{"compound": "Nb5Te", "space_group": "C2/m", "system": "Se substituting for Te, 1 in 4", "method": "DFT (r2SCAN)", "lattice constant a [Å]": 4.569, "lattice constant b [Å]": 13.75, "lattice constant c [Å]": 3.488, "mean distance from the doped site to its 14 nearest neighbours [Å]": 3.054, "change in volume per atom [%]": -1.252}
{"compound": "V2Ti3N4", "space_group": "C2/m", "method": "DFT (r2SCAN)", "lattice constant a [Å]": 9.761, "lattice constant b [Å]": 2.948, "lattice constant c [Å]": 7.378, "density [g/cm³]": 5.581, "mean distance to the nearest neighbour [Å]": 2.027, "β of the conventional cell [°]": 122.3}
{"compound": "Ga4Zr5", "space_group": "P6_3/mcm", "system": "Hf incorporated on the Zr sublattice (14-fold site), 1 in 20", "method": "DFT (r2SCAN)", "lattice constant a [Å]": 8.378, "lattice constant c [Å]": 5.741, "mean distance from the doped site to its 14 nearest neighbours [Å]": 3.139, "change in volume per atom [%]": -0.120}
{"compound": "CuSiO3", "space_group": "Pmma", "method": "rVV10", "remark": "not the ground state", "lattice constant a [Å]": 8.701, "lattice constant b [Å]": 2.875, "lattice constant c [Å]": 4.713, "experiment": "a = 8.774, b = 2.833, c = 4.636 Å (orthorhombic, CuGeO3 type, powder, standard setting, X-ray diffraction, on the paper's own axes)"}